First-principles data

compound & symmetry & case & functional & remark & result & experiment \\
\hline
WMg4Te3O16 & C2 & - & TASK & - & calculated Eg^dir 3.899 eV & - \\
CO2 & P4_2/mnm & - & r²SCAN+D3(BJ) & doubtful: two programs disagree under rVV10 & mean atomic volume 14.0 Å³/atom & CO2 (Pa-3): volume = 14.82 Å³/atom (150 K, diffraction) \\
Hf2V2CN3 & Cmmm & - & PBEsol & - & calculated bandgap energy 0.00 eV & - \\
thiourea (CH4N2S) & Pnma & at p = 1.5 GPa & rVV10 & - & lowest zone-center optical phonon frequency (negative if imaginary) 24.23 cm⁻¹ & - \\
Mo2MgO4 & Imma & - & PBEsol & - & average DOS within approximately ±0.4 eV of the Fermi level 0.363 states/eV per atom; largest single-site spin moment (m_max) 0.803 μB & - \\
SnVW2S8 & Imm2 & -1.5% equibiaxial strain in (010) & HSE06+D3(BJ) & - & mean atomic volume 17.4 Å³/atom & - \\
BiMnRb & P4/nmm & - & rMS-RPBEl & not the ground state & mean atomic volume 37.1 Å³/atom & - \\
Cu2Ta & Fd-3m & ε_biax = +1.6% in the (110) plane, all other strains zero & r2SCAN & - & average nearest-neighbor distance 2.582 Å; minimum first-shell distance around Cu 2.429 Å; maximum distance from Cu to its first-shell neighbors 2.468 Å & - \\
Bi2Al6Ti15As & Fmmm & at the lattice parameters of Ti15In6Bi2As & r²SCAN+D3(BJ)+SOC & - & calculated bandgap energy 0.00 eV & - \\
TaLuSe4 & P2/c & - & MACE-MPA-0 (machine-learned potential) & without LO-TO splitting & highest-frequency Γ mode without LO–TO splitting 210 cm⁻¹ & - \\
In2Ca3O6 & I4/mmm & - & SevenNet-0 (machine-learned potential) & - & formation energy per atom -2.17 eV atom⁻¹ & - \\
In4P2AsSb & P3m1 & - & B3PW91 & doubtful: the run may have ended in a false, metastable or unconverged electronic or spin state & calculated Eg^dir 0.611 eV & - \\